Calculations on TaCu2In [Fm-3m] (+2% biaxial strain in the (110) plane) with DFT (r2SCAN) yield a calculated E_gap of 0.00 eV.
Calculations on TiSeTe [P3m1, no. 156] (fixed MnSeTe cell) with r2SCAN+rVV10 (remark: without LO-TO splitting) yield a highest phonon wavenumber at q = 0 (without LO–TO splitting) of 288 1/cm.
With PET-OMat-S (machine-learned potential), we obtain for MgDyAlPb2 [P3m1, no. 156] a formation energy from the elements of -0.12 eV/atom.
With BEEF-vdW, we obtain for AlInWO6 [P312, no. 149] (biaxially strained by +2% in the (10-10) plane) a calculated E_gap of 2.13 eV.
With MACE-MPA-0 (machine-learned potential), we obtain for TiMoCN [Pmm2, no. 25] a formation energy from the elements of -0.56 eV/atom.
Calculations on Ga2Al2P3Sb [R3m] (+6.75% shear strain between [0001] and [1-100]) with hybrid DFT (HSE06) (remark: without LO-TO splitting) yield a highest phonon wavenumber at q = 0 (without LO–TO splitting) of 451 1/cm.
Calculations on InAl3P3As [P3m1, no. 156] with SevenNet-l3i5 (machine-learned potential) yield an atomic volume of 22.8 Å³/atom.
Calculations on Cs2TeO4 [I4/mmm, no. 139] (fixed Rb2TeO4 cell) with RS-DDH yield a calculated E_gap of 3.73 eV.
With HSEsol, we obtain for La2O2Se [P-3m1] (at 0.5 GPa) an atomic volume of 20.0 Å³/atom. Measurements on La2O2Se (P-3m1) at ambient pressure find a volume of 20.44 Å³/atom (diffraction).
Calculations on Mo (under biaxial strain of +1.6% in the (110) plane, other dimensions fixed) with TASK yield an electronic density of states near the Fermi level (within about 0.2 eV) of 0.557 states/eV per atom and a mean carrier speed at the Fermi energy of 8.463 10⁵ m/s.
With DFT (r2SCAN), we obtain for ZnScGaSe3Te [P1, no. 1] (remark: doubtful) a direction-averaged hole mass mh (harmonic mean) of 1.627 m_0.
Calculations on ZrPtNi4 [F-43m] (at 7.5 GPa) with MACE-MPA-0 (machine-learned potential) yield an atomic volume of 12.8 Å³/atom.